Simulation summary

formula & space group & system & functional & remark & result & observed \\
\hline
Sr8Sn4PO15 & Cmm2 & - & MS0 & - & calculated width of the largest electronic gap close to EF 1.126 eV; calculated E_LUMO − E_HOMO 0.145 eV & - \\
wurtzite AlN & P63mc & Pt substituting for Al, 1 in 36 & GW (G0W0@r2SCAN) & doubtful & calculated width of the largest electronic gap close to EF 2.145 eV & undoped AlN (wurtzite, P63mc): band gap 6.2 eV (298 K) \\
BaPdAsO5 & C2/c & substitutional Te on the As site, 1/4 substitution & HSE & doubtful & calculated width of the largest electronic gap close to EF 1.050 eV; total spin magnetic moment of the cell 0.000 μ_B; highest spin moment of any atom 0.312 μ_B & - \\
aluminum arsenate & Cmmm & substitutional Cl on the O site (next to 2 Al and 1 As), 1/32 substitution & AM05 & - & calculated width of the largest electronic gap close to EF 0.893 eV; calculated E_LUMO − E_HOMO 0.000 eV & - \\
BeLa3LuS7 & P63 & Sb substituting for S (site 1 of 3), 1 in 14 & WC & - & calculated width of the largest electronic gap close to EF 0.692 eV; calculated E_LUMO − E_HOMO 0.000 eV & - \\
orthorhombic molybdenum trioxide & - & substitutional Li on the Mo site, dopant: Li, 25% & r2SCAN+rVV10 & - & calculated width of the largest electronic gap close to EF 1.324 eV; calculated E_LUMO − E_HOMO 1.324 eV & undoped MoO3 (Pnma): band gap 2.8 eV (powder, diffuse reflectance) \\
UI2O8 & P21/c & substitutional S on the O site (site 2 of 4), 1/32 substitution & HSE & - & calculated width of the largest electronic gap close to EF 3.050 eV; calculated E_LUMO − E_HOMO 3.050 eV & - \\
Al7P4Sb3 & R3 & - & HSE & - & calculated width of the largest electronic gap close to EF 1.886 eV; calculated E_LUMO − E_HOMO 1.886 eV & - \\
BaAs2O6 & C2/c & substitutional Sb on the As site (6-fold site), 1/8 substitution & HSEsol & - & calculated width of the largest electronic gap close to EF 5.099 eV; calculated E_LUMO − E_HOMO 5.099 eV & - \\
chalcopyrite ZnSiAs2 & I-42d & Co substituting for Si, 1 in 10 & HSE & doubtful & calculated width of the largest electronic gap close to EF 1.108 eV & undoped ZnSiAs2 (chalcopyrite, I-42d): band gap 1.7 eV (298 K) \\
Zr3TiO8 & I-42m & neutral Ti-on-Zr antisite (8-fold site), 24-atom cell & MS2 & - & calculated width of the largest electronic gap close to EF 2.809 eV; calculated E_LUMO − E_HOMO 2.809 eV & - \\
Cd5CuZnSTe6 & P1 & middle pair & GGA-PBEsol & - & calculated width of the largest electronic gap close to EF 0.498 eV; calculated E_LUMO − E_HOMO 0.000 eV & - \\
RbHg2InTe4 & I222 & neutral Rb vacancy, 32-atom cell & DD-RSH-CAM & - & calculated width of the largest electronic gap close to EF 1.598 eV; highest spin moment of any atom 0.056 μ_B & - \\
FeSi-type RuGe & - & substitutional Ti on the Ru site, 1/16 substitution & HSE & - & calculated width of the largest electronic gap close to EF 0.420 eV; calculated E_LUMO − E_HOMO 0.000 eV & undoped RuGe (B20 cubic, P213): band gap 0.15 eV (ceramic, electrical resistivity) \\
Na2MnSnSe4 & I-4 & - & GGA-PBEsol & - & calculated width of the largest electronic gap close to EF 0.776 eV; calculated E_LUMO − E_HOMO 0.776 eV & - \\
IrPTe & P21/c & - & GW (G0W0@r2SCAN) & - & calculated width of the largest electronic gap close to EF 1.357 eV; calculated E_LUMO − E_HOMO 1.357 eV & - \\
cubic yttrium oxide & - & substitutional Lu on the Y site (site 2 of 2), 1/16 substitution & HSE & - & calculated width of the largest electronic gap close to EF 5.658 eV; calculated E_LUMO − E_HOMO 5.658 eV & undoped Y2O3 (Ia-3): band gap 5.8 eV \\
MgInAlSe4 & I-4 & substitutional Ge on the Al site, 1/8 substitution & RS-DDH & - & calculated width of the largest electronic gap close to EF 1.697 eV; calculated E_LUMO − E_HOMO 1.008 eV; total spin magnetic moment of the cell 1 μ_B; highest spin moment of any atom 0.151 μ_B & - \\
In2Al2P3As & P3m1 & - & DD-r2SCANH & - & calculated width of the largest electronic gap close to EF 2.357 eV; calculated E_LUMO − E_HOMO 2.357 eV & - \\
Ba3Sc4O9 & R-3m & - & HSEsol & - & calculated width of the largest electronic gap close to EF 4.887 eV; calculated E_LUMO − E_HOMO 4.887 eV & - \\
MgHg2Zn2Se5 & I-4m2 & substitutional Ca on the Mg site, 1/5 substitution & r²SCAN & - & calculated width of the largest electronic gap close to EF 0.871 eV; calculated E_LUMO − E_HOMO 0.871 eV & - \\
SbSeCl & - & sheet & HISS+SOC & - & calculated width of the largest electronic gap close to EF 2.041 eV; calculated E_LUMO − E_HOMO 2.041 eV & - \\
H2Cu3O2F4 & P21/c & - & r2SCAN+rVV10 & not the ground state & calculated width of the largest electronic gap close to EF 1.103 eV; calculated E_LUMO − E_HOMO 1.103 eV & - \\
zircon lutetium orthovanadate & - & substitutional Ag on the vanadium site, dopant: Ag, 25% & HSE & - & calculated width of the largest electronic gap close to EF 2.794 eV; calculated E_LUMO − E_HOMO 1.432 eV & undoped LuVO4 (I41/amd): band gap 3.8 eV (single crystal) \\
KLi6BiO6 & R-3m & neutral O vacancy, 28-atom cell & HSE12s & - & calculated width of the largest electronic gap close to EF 2.000 eV; calculated E_LUMO − E_HOMO 2.000 eV & - \\
Hg2Zn5S6Te & R3m & - & HSE & - & calculated width of the largest electronic gap close to EF 0.334 eV; calculated E_LUMO − E_HOMO 0.334 eV & - \\
RbK3Au2P2 & Pm & neutral Au-on-K antisite (site 3 of 3), 32-atom cell & revPBE0 & - & calculated width of the largest electronic gap close to EF 1.652 eV; calculated E_LUMO − E_HOMO 1.652 eV & - \\
Zr3Si3N8 & R3 & - & GGA-PBEsol & - & calculated width of the largest electronic gap close to EF 2.414 eV; calculated E_LUMO − E_HOMO 2.414 eV & - \\
BaTiV2O8 & C2/m & - & r2SCAN+rVV10 & - & calculated width of the largest electronic gap close to EF 2.768 eV; calculated E_LUMO − E_HOMO 2.768 eV & - \\
copper metasilicate & Pmma & substitutional P on the Si site, dopant: P, 25% & HSE06+D3(BJ) & not the ground state; doubtful: the run may have ended in a false, metastable or unconverged electronic or spin state & calculated width of the largest electronic gap close to EF 2.019 eV; calculated E_LUMO − E_HOMO 0.000 eV; highest spin moment of any atom 0.587 μ_B & undoped CuSiO3 (dehydrated dioptase, R-3): band gap 3.52 eV (powder, 300 K, UV-VIS reflectance) \\
θ-Al2O3 & C2/m & - & B1WC & - & calculated width of the largest electronic gap close to EF 6.290 eV; calculated E_LUMO − E_HOMO 6.290 eV & band gap 7.4 eV (θ) \\
rhombohedral lithium niobate & R3c & substitutional Cu on the Li site, dopant: Cu, 12.5% & optB88-vdW & - & calculated width of the largest electronic gap close to EF 1.577 eV; calculated E_LUMO − E_HOMO 1.577 eV & undoped LiNbO3 (trigonal, R3c): band gap 4.2 eV (single crystal) \\